Computed values

Q: What does r2SCAN give for BaAu2InS4 [I222]?
A: The near-Fermi-level density of states (DOS, window half-width ≈ 0.2 eV) is 0.320 states/eV per atom.

Task: estimate the r2SCAN result for Sc2RuFe [P4/mmm].
Answer: near-Fermi-level density of states (DOS, window half-width ≈ 0.2 eV) 0.694 states/eV per atom, spin polarization around the Fermi energy -58.94 % and largest local spin magnetic moment μ_spin 2.658 μB

Task: estimate the r2SCAN result for Y4Au3Li [P4/mmm].
Answer: near-Fermi-level density of states (DOS, window half-width ≈ 0.2 eV) 0.571 states/eV per atom

Q: What does r2SCAN-L give for Zr2CrN [R-3m]?
A: The near-Fermi-level density of states (DOS, window half-width ≈ 0.2 eV) is 0.873 states/eV per atom, the mean Fermi velocity ⟨vF⟩ is 2.732 10⁵ m/s, the spin polarization around the Fermi energy is -6.40 % and the largest local spin magnetic moment μ_spin is 3.581 μB.

When ZrN (Fm-3m) is measured, the shear modulus is 160 GPa and the Young's modulus is 392 GPa (polycrystal, sound velocity).
Task: estimate the PBEsol result for ZrN [P63/mmc].
Answer: near-Fermi-level density of states (DOS, window half-width ≈ 0.2 eV) 0.268 states/eV per atom, mean Fermi velocity ⟨vF⟩ 4.962 10⁵ m/s, arithmetic mean of the Voigt and Reuss shear moduli 157.0 GPa, VRH Young's modulus 393.2 GPa, second-order elastic constant C11 504.0 GPa and second-order elastic constant C12 148.1 GPa

Measurements on Fe3Pt (Pm-3m) find an ordered moment of 2.7 μB (ordered fcc, for Fe).
Task: estimate the LDA (VWN) result for L12 Fe3Pt.
Answer: near-Fermi-level density of states (DOS, window half-width ≈ 0.2 eV) 1.235 states/eV per atom, mean Fermi velocity ⟨vF⟩ 2.969 10⁵ m/s, spin polarization around the Fermi energy -46.06 % and largest local spin magnetic moment μ_spin 2.658 μB

Q: What does rev-vdW-DF2 give for B19 TiPt [Pmma] (-1% biaxial strain in the (001) plane)?
A: The near-Fermi-level density of states (DOS, window half-width ≈ 0.2 eV) is 0.951 states/eV per atom and the mean Fermi velocity ⟨vF⟩ is 3.516 10⁵ m/s.

Task: estimate the rVV10 result for TaNb2S2Se4 [P3m1].
Answer: near-Fermi-level density of states (DOS, window half-width ≈ 0.2 eV) 0.649 states/eV per atom, arithmetic mean of the Voigt and Reuss shear moduli 27.60 GPa, VRH Young's modulus 68.50 GPa, second-order elastic constant C11 131.8 GPa, second-order elastic constant C12 27.73 GPa and second-order elastic constant C13 16.78 GPa

When NbN (hexagonal epsilon-NbN, P63/mmc) at ambient pressure is measured, the shear modulus is 200.5 GPa (ceramic, 300 K, ultrasonic interferometry). When NbN (hexagonal) at ambient pressure is measured, the Young's modulus is 480 GPa.
Task: estimate the PBEsol result for delta′-niobium nitride [P63/mmc] (at 5 gigapascals).
Answer: near-Fermi-level density of states (DOS, window half-width ≈ 0.2 eV) 0.200 states/eV per atom, mean Fermi velocity ⟨vF⟩ 4.856 10⁵ m/s, arithmetic mean of the Voigt and Reuss shear moduli 219.7 GPa, VRH Young's modulus 548.7 GPa, second-order elastic constant C11 648.2 GPa and second-order elastic constant C12 245.7 GPa

Task: estimate the rVV10 result for Nb2SnS6 [P-3m1].
Answer: near-Fermi-level density of states (DOS, window half-width ≈ 0.2 eV) 0.520 states/eV per atom, arithmetic mean of the Voigt and Reuss shear moduli 26.53 GPa, VRH Young's modulus 66.18 GPa, second-order elastic constant C11 138.2 GPa, second-order elastic constant C12 34.70 GPa and second-order elastic constant C13 14.99 GPa

Task: estimate the rev-vdW-DF2 result for AuZn [P-6m2] (lattice fixed to that of AuAl).
Answer: near-Fermi-level density of states (DOS, window half-width ≈ 0.2 eV) 0.386 states/eV per atom

Q: What does LDA give for TiMoAu [P4/nmm]?
A: The near-Fermi-level density of states (DOS, window half-width ≈ 0.2 eV) is 0.530 states/eV per atom.

Task: estimate the r2SCAN result for L12 Pt3Ga.
Answer: near-Fermi-level density of states (DOS, window half-width ≈ 0.2 eV) 0.639 states/eV per atom and mean Fermi velocity ⟨vF⟩ 3.653 10⁵ m/s

Task: estimate the HSE06 result for ZrSnSe2Te2 [C2/m].
Answer: near-Fermi-level density of states (DOS, window half-width ≈ 0.2 eV) 0.311 states/eV per atom

Q: What does AM05 give for TiTaSi2 [P2/m] (lattice fixed to that of TiTaAl2)?
A: The near-Fermi-level density of states (DOS, window half-width ≈ 0.2 eV) is 0.828 states/eV per atom and the mean Fermi velocity ⟨vF⟩ is 4.009 10⁵ m/s.

Q: What does HSE06 give for Ta8Hg [I4/mmm]?
A: The near-Fermi-level density of states (DOS, window half-width ≈ 0.2 eV) is 0.594 states/eV per atom.

Task: estimate the PBEsol result for HfTa3Si2 [Fmm2].
Answer: near-Fermi-level density of states (DOS, window half-width ≈ 0.2 eV) 0.565 states/eV per atom, arithmetic mean of the Voigt and Reuss shear moduli 129.9 GPa, VRH Young's modulus 321.9 GPa, unscreened plasma energy averaged over polarisation directions 3.883 eV, ρ × λ (directional average) 14.24 10⁻¹⁶ Ω m² and Hill-averaged Poisson ratio 0.239

Task: estimate the HISS result for V2RhSi2 [P4/mbm].
Answer: near-Fermi-level density of states (DOS, window half-width ≈ 0.2 eV) 0.407 states/eV per atom

Task: estimate the PBEsol result for MnGaO3 [P63/mmc] (lattice fixed to that of NiGaO3).
Answer: near-Fermi-level density of states (DOS, window half-width ≈ 0.2 eV) 0.267 states/eV per atom, spin polarization around the Fermi energy 100 % and largest local spin magnetic moment μ_spin 3.529 μB

Task: estimate the LDA result for AlGa [R-3m].
Answer: near-Fermi-level density of states (DOS, window half-width ≈ 0.2 eV) 0.382 states/eV per atom and mean Fermi velocity ⟨vF⟩ 14.48 10⁵ m/s

When FeGe (P6/mmm) is measured, the ordered moment is 1.6 μB (single crystal, for Fe, 4.2 K, single-crystal neutron diffraction).
Task: estimate the WC result for hexagonal iron germanide.
Answer: near-Fermi-level density of states (DOS, window half-width ≈ 0.2 eV) 0.803 states/eV per atom, spin polarization around the Fermi energy -44.58 % and largest local spin magnetic moment μ_spin 1.472 μB

Task: estimate the N12 result for LuIr [P63/mmc] (-1.2% [0001] uniaxial strain).
Answer: near-Fermi-level density of states (DOS, window half-width ≈ 0.2 eV) 1.010 states/eV per atom, mean Fermi velocity ⟨vF⟩ 3.630 10⁵ m/s, strain energy 0.533 meV/atom and axial stress under uniaxial loading (tensile positive) -1.154 GPa

Q: What does TPSS give for MgAuCu2 [I4/mmm]?
A: The near-Fermi-level density of states (DOS, window half-width ≈ 0.2 eV) is 0.296 states/eV per atom and the mean Fermi velocity ⟨vF⟩ is 11.04 10⁵ m/s.

Task: estimate the PBEsol result for LaCuSi2 [R-3m].
Answer: near-Fermi-level density of states (DOS, window half-width ≈ 0.2 eV) 0.283 states/eV per atom, mean Fermi velocity ⟨vF⟩ 4.981 10⁵ m/s, arithmetic mean of the Voigt and Reuss shear moduli 43.74 GPa, VRH Young's modulus 114.7 GPa, second-order elastic constant C11 162.5 GPa and second-order elastic constant C12 78.61 GPa